Computed values

GeO<sub>6</sub>Si<sub>2</sub> in C222
functional: DFT-LDA
theoretical minimum vertical band gap: 4.728 eV

ordered Cs<sub>0.5</sub>K<sub>0.5</sub>GeCl<sub>3</sub> in P4/mmm
functional: GGA-PBEsol
theoretical minimum vertical band gap: 0.474 eV

PtS<sub>6</sub>Se<sub>2</sub>Sn<sub>3</sub> in Cm, P = 2 GPa
functional: PBE+D3(BJ)
theoretical minimum vertical band gap: 0.760 eV

AlBN<sub>2</sub> in Cm
functional: HSEsol
theoretical minimum vertical band gap: 2.232 eV

Te<sub>2</sub>W, sheet, uniaxial strain of +1.6% in the sheet plane, transverse to the shortest primitive vector, no Poisson relaxation
functional: r2SCAN meta-GGA
theoretical minimum vertical band gap: 1.242 eV

GaN<sub>3</sub>Sc<sub>2</sub> in Immm
functional: GW (G0W0 from PBE)
theoretical minimum vertical band gap: 2.763 eV

I<sub>2</sub>Mg, sheet, uniaxial ΔL/L<sub>0</sub> = +1.6% along the in-plane direction orthogonal to a shortest lattice vector
functional: HSE06@PBE
theoretical minimum vertical band gap: 5.040 eV

cubic BaZrO3 in Pm-3m, +1.6% biaxial strain in the (110) plane
functional: GW (G0W0 from PBE)
theoretical minimum vertical band gap: 4.559 eV
experiment: unstrained BaZrO3 (cubic perovskite, Pm-3m): smallest direct gap 4.86 eV (UV-visible transmittance)

ordered Sn<sub>0.375</sub>Si<sub>0.625</sub> in P-43m, +2.4% strain along [111], no Poisson relaxation
functional: GGA-PBEsol
theoretical minimum vertical band gap: 0.459 eV

O<sub>4</sub>PbTi in Cmmm
functional: GGA-PBE
theoretical minimum vertical band gap: 0.451 eV

AgAlSeTe in Cc
functional: revPBE+D3(BJ)
theoretical minimum vertical band gap: 1.103 eV

SrHfO3 in Cmcm, -0.5% uniaxial strain along [100]
functional: HSE06@PBE
theoretical minimum vertical band gap: 5.739 eV
experiment: SrHfO3 (Pnma): band gap 6.1 eV (film, spectroscopic ellipsometry)

SSeSn, sheet
functional: GGA-PBE
theoretical minimum vertical band gap: 1.359 eV

ordered Mg<sub>0.25</sub>Zn<sub>0.75</sub>S<sub>0.5</sub>Se<sub>0.5</sub> in P3m1, uniaxial [0001] strain of -2.25%
functional: WC
theoretical minimum vertical band gap: 1.386 eV

GaSrLiP₂ in I4̄m2, in the unit cell of LiBaGaP₂
functional: RPBE
theoretical minimum vertical band gap: 0.683 eV

2H-Se<sub>2</sub>W, under biaxial strain of -1.6% in the (0001) plane
functional: GW (G0W0 from PBE)
theoretical minimum vertical band gap: 2.145 eV
experiment: unstrained Se2W (P63/mmc): smallest direct gap 1.69 eV (0 K, reflectance of the A exciton)

NbO<sub>5</sub>Ta in Pmc2<sub>1</sub>, under biaxial strain of +3% in the (010) plane
functional: RPBE
theoretical minimum vertical band gap: 2.530 eV

Li<sub>2</sub>O<sub>6</sub>SbTa in P4/m, P = 6 GPa
functional: GGA-PBE
theoretical minimum vertical band gap: 2.578 eV

Co<sub>3</sub>InPbS<sub>2</sub> in R-3m, (0001) plane strained biaxially by -4.5%, remaining dimensions unchanged
functional: GGA-PBE
remark: doubtful: the gap is so narrow that the bands may be crossed or inverted
theoretical minimum vertical band gap: 0.434 eV

ordered Si<sub>0.5</sub>Ge<sub>0.5</sub> in P-3m1
functional: HSE06 hybrid DFT
remark: doubtful: the step to a band edge, which was taken from another method's bands, may not hold here
theoretical minimum vertical band gap: 1.014 eV

ordered RuGe<sub>0.5</sub>Si<sub>0.5</sub> in P2<sub>1</sub>, P = 4.5 GPa
functional: mBJ
theoretical minimum vertical band gap: 0.384 eV
experiment: RuGe0.5Si0.5 (alloy, P213) at ambient pressure: band gap 0.2 eV (electrical transport)

Cl<sub>4</sub>CuSc in P2/m
functional: DFT-LDA
theoretical minimum vertical band gap: 0.508 eV

O<sub>2</sub>Zr in P4<sub>2</sub>/nmc, uniaxial [110] strain of +2%
functional: PBE0
theoretical minimum vertical band gap: 6.407 eV
experiment: O2Zr (tetragonal, P42/nmc): smallest direct gap 5.87 eV (film, nanostructure, 5 nm layers in Al2O3 nanolaminate, Al2O3 absorption subtracted, optical transmission and reflection)

GeO<sub>8</sub>Si<sub>2</sub>Zr in Cmm2
functional: r2SCAN meta-GGA
theoretical minimum vertical band gap: 3.118 eV